Computed values

formula, space group, method, result, experimental value
NaAsF6 (sodium hexafluoroarsenate), R-3, r2SCAN meta-GGA, ρ_calc 3.352 g/cc; mean nearest-neighbour (NN) spacing 1.810 Å; lattice parameter along the a axis 5.071 Å; c lattice constant 14.14 Å; avg. NN distance at the As site (6 neighbors) 1.744 Å, "a = 5.336, c = 13.979 Å (powder XRD)"
ZnSb (zinc monoantimonide), P-1, r2SCAN meta-GGA, ρ_calc 5.924 g/cc; mean nearest-neighbour (NN) spacing 2.629 Å; lattice parameter along the a axis 4.483 Å; b-axis lattice constant 4.508 Å; c lattice constant 6.377 Å; avg. NN distance at the Sb site (5 neighbors) 2.763 Å, ZnSb (Pbca): density 6.33 g/cm³ (300 K)
ordered Ba0.5Sr0.5HN, Amm2, r2SCAN meta-GGA, ρ_calc 4.219 g/cc; mean nearest-neighbour (NN) spacing 1.520 Å; Sr–neighbour distance averaged over the 10 closest atoms 2.838 Å; Ba–neighbour distance averaged over the 10 closest atoms 2.825 Å, -
B27 hafnium monoboride, -, r2SCAN meta-GGA, ρ_calc 12.21 g/cc; mean nearest-neighbour (NN) spacing 2.197 Å; lattice parameter along the a axis 6.516 Å; b-axis lattice constant 3.214 Å; c lattice constant 4.916 Å; avg. NN distance at the Hf site (7 neighbors) 2.548 Å, "density 12.19 g/cm³ (orthorhombic, theoretical density), a = 6.521, b = 3.221 Å (X-ray diffraction, on the paper's own axes)"
Co2MoNb, Cmmm, r2SCAN meta-GGA, ρ_calc 9.639 g/cc; mean nearest-neighbour (NN) spacing 2.638 Å; lattice parameter along the a axis 5.361 Å; b-axis lattice constant 7.326 Å; c lattice constant 2.691 Å; avg. NN distance at the Nb site (12 neighbors) 2.654 Å, -
ordered ZnSe0.75Te0.25, P3m1, r2SCAN meta-GGA, ρ_calc 5.374 g/cc; mean nearest-neighbour (NN) spacing 2.475 Å; lattice parameter along the a axis 4.082 Å; c lattice constant 13.41 Å; avg. NN distance at the Zn site (4 neighbors) 2.506 Å, -
Zn2RuZr, P4/mmm, r2SCAN meta-GGA, ρ_calc 8.541 g/cc; mean nearest-neighbour (NN) spacing 2.674 Å; lattice parameter along the a axis 3.782 Å; c lattice constant 4.392 Å; avg. NN distance at the Zn site (12 neighbors) 2.823 Å, -
InPbSb, P63mc, r2SCAN meta-GGA, ρ_calc 7.688 g/cc; mean nearest-neighbour (NN) spacing 3.073 Å; lattice parameter along the a axis 4.411 Å; c lattice constant 11.38 Å; avg. NN distance at the Pb site (6 neighbors) 3.252 Å, -
Sr2OIBr, Ima2, r2SCAN meta-GGA, ρ_calc 4.371 g/cc; mean nearest-neighbour (NN) spacing 2.723 Å; lattice parameter along the a axis 6.371 Å; b-axis lattice constant 12.51 Å; c lattice constant 7.592 Å; I–neighbour distance averaged over the 10 closest atoms 3.694 Å, -
TiLi2Cl6, R-3, HSE06+D3, ρ_calc 2.333 g/cc; mean nearest-neighbour (NN) spacing 2.380 Å; lattice parameter along the a axis 6.187 Å; c lattice constant 17.68 Å; avg. NN distance at the Ti site (6 neighbors) 2.338 Å, -
Be3Hg2ZnTe6, P3m1, r2SCAN meta-GGA, ρ_calc 6.296 g/cc; mean nearest-neighbour (NN) spacing 2.559 Å; lattice parameter along the a axis 4.234 Å; c lattice constant 21.39 Å; mean first-shell distance at the Te site 2.608 Å, -
Ir4SbAs3Se4, R3, r2SCAN meta-GGA, ρ_calc 10.78 g/cc; mean nearest-neighbour (NN) spacing 2.480 Å; lattice parameter along the a axis 8.595 Å; c lattice constant 10.34 Å; Sb–neighbour distance averaged over the 4 closest atoms 2.558 Å; As–neighbour distance averaged over the 4 closest atoms 2.477 Å, -
NaKTeCl6, P312, r2SCAN meta-GGA, ρ_calc 2.374 g/cc; mean nearest-neighbour (NN) spacing 2.652 Å; lattice parameter along the a axis 6.978 Å; c lattice constant 6.675 Å; Cl–neighbour distance averaged over the 3 closest atoms 2.833 Å, -
ordered Mg0.2Zn0.8Se0.2Te0.8, Imm2, r2SCAN meta-GGA, ρ_calc 5.151 g/cc; mean nearest-neighbour (NN) spacing 2.586 Å; lattice parameter along the a axis 4.313 Å; b-axis lattice constant 21.46 Å; c lattice constant 6.097 Å; avg. NN distance at the Mg site (4 neighbors) 2.689 Å, -
ordered AlP0.25As0.25Sb0.5, Amm2, r2SCAN meta-GGA, ρ_calc 3.745 g/cc; mean nearest-neighbour (NN) spacing 2.493 Å; lattice parameter along the a axis 4.151 Å; b-axis lattice constant 8.302 Å; c lattice constant 11.77 Å; avg. NN distance at the Al site (4 neighbors) 2.547 Å, -
Ta2VSi2, P4/mbm, r2SCAN meta-GGA, ρ_calc 10.52 g/cc; mean nearest-neighbour (NN) spacing 2.474 Å; lattice parameter along the a axis 6.456 Å; c lattice constant 3.551 Å; avg. NN distance at the V site (4 neighbors) 2.529 Å, -
RuCaSrH6, F-43m, r2SCAN meta-GGA, ρ_calc 3.846 g/cc; mean nearest-neighbour (NN) spacing 1.913 Å; lattice parameter along the a axis 7.402 Å; Sr–neighbour distance averaged over the 12 closest atoms 2.621 Å; Ca–neighbour distance averaged over the 12 closest atoms 2.621 Å, -
ordered Ba1.5Sr0.5HfS4, C2, r2SCAN meta-GGA, ρ_calc 4.349 g/cc; mean nearest-neighbour (NN) spacing 2.575 Å; lattice parameter along the a axis 11.06 Å; b-axis lattice constant 7.780 Å; c lattice constant 9.880 Å; conventional-cell β 91.61 deg, -
ordered NaIn0.5Al0.5S2, I-4, r2SCAN meta-GGA, ρ_calc 2.683 g/cc; mean nearest-neighbour (NN) spacing 2.414 Å; lattice parameter along the a axis 6.378 Å; c lattice constant 9.614 Å; S–neighbour distance averaged over the 4 closest atoms 2.570 Å, -
Zn3AuLa, I4mm, r2SCAN meta-GGA, ρ_calc 8.798 g/cc; mean nearest-neighbour (NN) spacing 2.694 Å; lattice parameter along the a axis 4.260 Å; avg. NN distance at the La site (16 neighbors) 3.386 Å, -
ordered CrSe1.25S0.75, Cm, rVV10, ρ_calc 5.176 g/cc; mean nearest-neighbour (NN) spacing 2.371 Å; lattice parameter along the a axis 25.96 Å; b-axis lattice constant 3.189 Å; c lattice constant 5.513 Å; conventional-cell β 100.7 deg, -
CsPbCl3 (cesium lead chloride), I4/mcm, HSE06 hybrid DFT, ρ_calc 4.108 g/cc; mean nearest-neighbour (NN) spacing 3.019 Å; lattice parameter along the a axis 7.915 Å; c lattice constant 11.52 Å; avg. NN distance at the Cl site (2 neighbors) 2.876 Å, "CsPbCl3 (cubic perovskite, Pm-3m): density 4.168 g/cm³ (323 K, X-ray density)"
MoMgSrBaO6, F-43m, r2SCAN meta-GGA, ρ_calc 5.719 g/cc; mean nearest-neighbour (NN) spacing 2.118 Å; lattice parameter along the a axis 8.002 Å; avg. NN distance at the Mg site (6 neighbors) 2.081 Å, -
ordered ZnSe0.5Te0.5, I-42d, r2SCAN meta-GGA, ρ_calc 5.487 g/cc; mean nearest-neighbour (NN) spacing 2.512 Å; lattice parameter along the a axis 5.890 Å; c lattice constant 11.77 Å; avg. NN distance at the Zn site (4 neighbors) 2.552 Å, -
KLiPtF6, P312, r2SCAN meta-GGA, ρ_calc 4.271 g/cc; mean nearest-neighbour (NN) spacing 2.033 Å; lattice parameter along the a axis 5.227 Å; c lattice constant 5.834 Å; avg. NN distance at the K site (6 neighbors) 2.630 Å, -
LuSc2F9, R-3, r2SCAN meta-GGA, ρ_calc 4.779 g/cc; mean nearest-neighbour (NN) spacing 2.081 Å; lattice parameter along the a axis 6.522 Å; c lattice constant 12.33 Å; Lu–neighbour distance averaged over the 8 closest atoms 2.227 Å; Sc–neighbour distance averaged over the 8 closest atoms 2.159 Å, -
GaB4N3P2, Imm2, DFT (PBEsol), ρ_calc 3.894 g/cc; mean nearest-neighbour (NN) spacing 1.711 Å; lattice parameter along the a axis 2.982 Å; b-axis lattice constant 14.77 Å; c lattice constant 4.200 Å; avg. NN distance at the Ga site (2 neighbors) 1.878 Å, -
HgCd2Te3, Imm2, r2SCAN meta-GGA, ρ_calc 6.331 g/cc; mean nearest-neighbour (NN) spacing 2.840 Å; lattice parameter along the a axis 4.646 Å; b-axis lattice constant 13.92 Å; c lattice constant 6.556 Å; avg. NN distance at the Hg site (4 neighbors) 2.848 Å, -
Sr6SiO8, Fm-3m, r2SCAN meta-GGA, ρ_calc 4.613 g/cc; mean nearest-neighbour (NN) spacing 2.211 Å; lattice parameter along the a axis 9.938 Å; avg. NN distance at the Si site (6 neighbors) 1.898 Å, -
ZnSnN2 (zinc tin nitride), R-3m, r2SCAN meta-GGA, ρ_calc 7.837 g/cc; mean nearest-neighbour (NN) spacing 2.224 Å; lattice parameter along the a axis 3.172 Å; c lattice constant 15.47 Å; avg. NN distance at the Sn site (6 neighbors) 2.208 Å, -
Sr2Mg2Au2Si3Ge, C2, r2SCAN meta-GGA, ρ_calc 6.195 g/cc; mean nearest-neighbour (NN) spacing 2.669 Å; lattice parameter along the a axis 6.155 Å; b-axis lattice constant 10.96 Å; c lattice constant 6.155 Å; conventional-cell β 90.70 deg, -
ordered Cd0.75Zn0.25Te, P3m1, r2SCAN meta-GGA, ρ_calc 5.644 g/cc; mean nearest-neighbour (NN) spacing 2.768 Å; lattice parameter along the a axis 4.545 Å; c lattice constant 15.01 Å; avg. NN distance at the Te site (4 neighbors) 2.796 Å, -